DFT results

* half-Heusler GdPdBi: r2SCAN atomization energy per atom 4.48 eV/atom
* Co3Sn2S2 in R-3m: HSEsol Co spin magnetic moment ms 1.22 Bohr magnetons [measured: ordered moment 0.3 μB (rhombohedral shandite, for Co, earlier transport measurements as cited)]